Within derived from DFT (r2SCAN), Al2CuAgSe4 (space group I-42m) is found to have an energy gap E_g of the r²SCAN calculation used as input to G₀W₀ of 1.10 eV.

Ge3As6S (space group P21/c) was studied in r2SCAN+rVV10, where its formation energy from the elements equals -0.09 eV per atom.

Experiment gives Hf3N4 (I-43d) a volume of 10.75 Å³/atom (diffraction). Hf3N4 (space group Pnma) was studied in DFT (r2SCAN), where its average volume per atom equals 13.2 A^3/atom.

In7Ge3 (space group I-4m2) was studied in DFT (r2SCAN), where its magnetic moment per atom equals 0.00 μB per atom.

Within DFT (r2SCAN), TiCN2 (space group P2/c) is found to have a magnetic moment per atom of 0.00 μB per atom.

Within DFT (r2SCAN), V2O5 (space group P21/c) (element: Li) is found to have an average binding energy of interstitial Li of 3.59 eV, an average open-circuit voltage (OCV) for Li insertion of 3.59 V, a ΔV/V_0 on Li insertion of 1.2 %, a number of Li atoms inserted per formula unit of 0.5 and an energy above competing phases after full Li insertion of -1 meV atom⁻¹.

Within PBEsol+DMFT at 600 K with a fixed double counting, CuPd3Ni4 (space group P4/mmm) (double counting: fixed, bands: pbesol, kelvin: 600) is found to have a relative DMFT spectral weight of the magnetic ions at the poorer gap edge (taken as 0 for no gap or a gap set by a wide band) of 0.00 %.

Sn4Pd4CoZr4 (space group P-43m) was studied in DFT (r2SCAN), where its shear modulus μ equals 58 GPa and its Young's modulus equals 151 GPa.